Computed values

Sr2Co2O5 (Ima2)
functional: r2SCAN
minimum matching area on Ni(001) within 2% lattice mismatch: 121 Å²
misfit strain for the best simple lattice match to Ni(001): 9.1 %

KMnTe2 (I-4m2)
functional: r2SCAN
net spin moment: 1.00 Bohr magnetons per atom

GeH<sub>2</sub>O<sub>4</sub>Sr (I-42d, No. 122)
functional: r2SCAN
E<sub>form</sub>: -1.97 eV/atom

MnO (P4<sub>2</sub>/mnm, No. 136)
functional: r²SCAN+U
crystallographic density D<sub>x</sub>: 4.23 g/cc
E<sub>compound</sub> − E<sub>competing</sub> phases: 36 meV/atom
measured: MnO (rocksalt, Fm-3m): density 5.45 g/cm³

As<sub>4</sub>Ca<sub>9</sub>O<sub>2</sub>Sb<sub>2</sub> (I4/m, No. 87)
functional: r²SCAN+rVV10
net spin moment: 0.00 Bohr magnetons per atom

TiCo3 (Fm-3m)
functional: r2SCAN
V/N: 12.1 Å^3/atom
measured: TiCo3 (Pm-3m): volume 11.38 Å³/atom (diffraction)

FLi (P6<sub>3</sub>/mmc, No. 194)
functional: HSE06
theoretical direct gap E<sub>g</sub>^dir: 11.51 eV
measured: FLi (Fm-3m): band gap 13.7 eV (single crystal, optical absorption)

BrNSc<sub>2</sub> (P6<sub>3</sub>/mmc, No. 194)
functional: r2SCAN
E<sub>form</sub>: -1.65 eV/atom

2H-CuFeO<sub>2</sub>
functional: r²SCAN+U
max. atomic moment: 4.00 Bohr magnetons
net magnetization: 0.00 T
measured: CuFeO2 (delafossite, rhombohedral, R-3m): saturation moment per atom 1.25 μB (powder, in a saturating field, 8 K, pulsed-field magnetization); CuFeO2 (R-3m): ordered moment 4.4 μB (for Fe, by neutron diffraction)

LaCoO2F (P4/mmm)
functional: r2SCAN
ε<sub>misfit</sub> on Fe(001) (best match with symmetry retained): 2.6 %
minimum matching area on Fe(001) within 2% lattice mismatch: 140 Å²
misfit strain for the best simple lattice match to Fe(001): 2.6 %

HfOsP (P-62m, No. 189)
functional: r2SCAN
net spin moment: 0.00 Bohr magnetons per atom

ORa<sub>4</sub>Sb<sub>2</sub> (I4mm, No. 107)
functional: r²SCAN+rVV10
theoretical band gap E<sub>g</sub>: 0.97 eV

CsCl-type CoZr
functional: PBEsol
bulk modulus: 133 GPa
measured: bulk modulus 140 GPa (polycrystal, 296 K, ultrasonic)

CsCaBi (P4/nmm)
functional: HSE06
theoretical band gap E<sub>g</sub>: 1.56 eV

RbFeF3 (Cmmm)
functional: r²SCAN+U
net spin moment: 0.00 Bohr magnetons per atom
measured: RbFeF3 (phase not stated): saturation moment per atom 0.103 μB (1.46 K, weak spontaneous moment)

Al<sub>2</sub>BaO<sub>5</sub>Sr (P4/mmm, No. 123)
functional: r2SCAN
crystallographic density D<sub>x</sub>: 5.30 g/cc
E<sub>compound</sub> − E<sub>competing</sub> phases: 142 meV/atom
crystal binding energy relative to isolated atoms: 5.91 eV/atom

Mn5Ir2PtTe2 (P4/nmm)
functional: PBE
max. atomic moment: 3.45 Bohr magnetons
net magnetization: 0.00 T
absolute DOS spin polarization at E<sub>F</sub>: 0.0 %
energy of the lowest non-ferromagnetic order relative to the ferromagnetic state: -363 meV per magnetic atom

BrCLu<sub>2</sub> (P6<sub>3</sub>/mmc, No. 194)
functional: r2SCAN
crystallographic density D<sub>x</sub>: 9.60 g/cc
E<sub>compound</sub> − E<sub>competing</sub> phases: 20 meV/atom
crystal binding energy relative to isolated atoms: 5.49 eV/atom
DOS(E<sub>F</sub>): 0.45 per eV per atom

BBaLuMgO<sub>5</sub> (P4bm, No. 100)
functional: HSE06
theoretical band gap E<sub>g</sub>: 5.53 eV

ClMn (I4/mmm, No. 139)
functional: r²SCAN+U+rVV10
V/N: 22.1 Å^3/atom

cubic perovskite MnO<sub>3</sub>Sr
functional: r2SCAN
max. atomic moment: 2.39 Bohr magnetons
net magnetization: 0.00 T
energy of the lowest non-ferromagnetic order relative to the ferromagnetic state: -107 meV per magnetic atom
measured: ordered moment 2.6 μB (cubic, for Mn, 77 K)

Cl<sub>5</sub>Cs<sub>2</sub>Mn (P4/mmm, No. 123), element: Mn
functional: PBEsol+U+V (U and V by linear response)
highest PBEsol+U+V on-site magnetic moment: 3.95 Bohr magnetons

H<sub>2</sub>O<sub>4</sub>SiSr (I-42d, No. 122)
functional: HSE06
theoretical band gap E<sub>g</sub>: 7.34 eV

BaFFeO<sub>2</sub> (P4/mmm, No. 123)
functional: r2SCAN
E<sub>form</sub>: -2.64 eV/atom

VMn (Pm-3m)
functional: r2SCAN
crystallographic density D<sub>x</sub>: 6.68 g/cc
E<sub>compound</sub> − E<sub>competing</sub> phases: -57 meV/atom
crystal binding energy relative to isolated atoms: 4.17 eV/atom
DOS(E<sub>F</sub>): 0.62 per eV per atom

FeNaO<sub>2</sub> (I-42d, No. 122), transition: Néel
functional: r²SCAN+U fit to orders, Monte Carlo
Néel temperature T<sub>N</sub> from a fit to the energies of magnetic orderings: 723 K
measured: FeNaO2 (β, orthorhombic, Pna21): Néel temperature 723 K

FK<sub>3</sub>MoO<sub>4</sub> (R3m, No. 160)
functional: r2SCAN
theoretical band gap E<sub>g</sub>: 5.05 eV

half-Heusler MnNiSb (F-43m)
functional: r2SCAN
E<sub>form</sub>: -0.38 eV/atom

CoO<sub>3</sub>Sr<sub>2</sub> (P4<sub>2</sub>/mcm, No. 132)
functional: r2SCAN
remark: the magnetic order is undecided
net spin moment: 0.00 Bohr magnetons per atom

BaCoO<sub>2</sub> (I-42d, No. 122)
functional: r2SCAN
V/N: 15.3 Å^3/atom
measured: BaCoO2 (P3121): volume 16.62 Å³/atom (diffraction)

diaspore (AlHO<sub>2</sub>)
functional: HSE06
theoretical band gap E<sub>g</sub>: 7.64 eV

Ba3SiO5 (I4/mcm)
functional: HSE06
theoretical direct gap E<sub>g</sub>^dir: 5.04 eV